- Ca4BiSeSI (I-4m2): HSE enthalpy of formation -1.66 eV/atom
- wurtzite InN (P6_3mc, hexagonal), -1.5% biaxial strain in the (10-10) plane: r²SCAN volume 15.4 Å³/atom [experimental value: unstrained InN (P63mc): volume = 15.39 Å³/atom (diffraction)]
- PbMg3Zn2Se6 (Cm): GGA-PBEsol volume 24.4 Å³/atom
- Y4Se3S3 (Pmc21), on the lattice of La4Se3S3: GGA-PBEsol minimum optical phonon frequency ω_min at the Γ point (imaginary modes negative) -25.43 1/cm
- hexagonal Pt5Rh (P-62m, hexagonal): DFT-LDA (remark: doubtful) near-Fermi-level density of states (DOS, window half-width ≈ 0.2 eV) 2.007 states/eV per atom
- Ti5VC3N3 (P3m1): r²SCAN+SOC near-Fermi-level density of states (DOS, window half-width ≈ 0.4 eV) 0.355 states/eV per atom
- orthorhombic MgCdSeS (Pmm2, orthorhombic), -2.25% biaxial strain in the (001) plane, other dimensions held: GGA-PBEsol E(ε) − E(0) 12.48 meV atom⁻¹, ⟨σ_∥⟩ (tension positive) -4.448 GPa
- cubic ZrAuZn2 (Fm-3m, cubic): SCAN+rVV10 enthalpy of formation -0.40 eV/atom